Ca₂SiO₄ [I4/mmm, No. 139], P = 16 GPa by DD-RSH-CAM -> calculated VBM–CBM gap 7.95 eV
TiRu₆Al [Pmm2, No. 25] by vdW-DF-C09 -> density of states within about 0.2 eV of the Fermi energy 0.973 states/eV per atom
Pt₅PdCo₆ [Immm, No. 71], +1.6% (001) biaxial strain by r2SCAN -> magnetization M 1.22 μB/atom
Y₂CoPd₃ [R3̄m, No. 166] by r2SCAN -> density ρ 8.527 g/cm^3, mean NN distance 2.765 Å, unit-cell edge length a 5.448 Å, lattice parameter c 12.64 Å, average nearest-neighbor distance at the 6-coordinate Co site 2.628 Å
TeI₄ [I4₁/amd, No. 141], -2.4% (001) biaxial strain by HSE06+D3 -> cell volume per atom 43.5 Å^3/atom
BaCu2Se2 [Pnma], +3% biaxial strain in the (001) plane by r2SCAN -> calculated VBM–CBM gap 0.96 eV [experiment: unstrained BaCu2Se2 (Pnma): band gap = 1.63 eV (diffuse reflectance)]
Cd4SeTe3 [P3m1] by HSE12 -> cell volume per atom 33.6 Å^3/atom
Cs2Cu2HfSe4 [C222] by PBEsol -> electron effective mass m* 0.50 m0
Fe₃Co₄Ge₂ [P3̄m1, No. 164] by PBEsol -> ΔHf -0.17 eV/atom
Pd2Si5GeP4 [P1], -3% uniaxial strain along [010] by PBEsol -> ΔE vs. the undeformed cell 8.275 meV per atom, uniaxial stress (tension positive) -5.156 GPa
Ni [I4/mmm, No. 139] by optB88-vdW -> magnetization M 0.56 μB/atom [experiment: Ni (Fm-3m): saturation moment per atom = 0.606 μB (extrapolated to 0 K)]
TiCo₇ [Fm3̄m, No. 225], -0.75% (001) biaxial strain by PBEsol -> calculated VBM–CBM gap 0.00 eV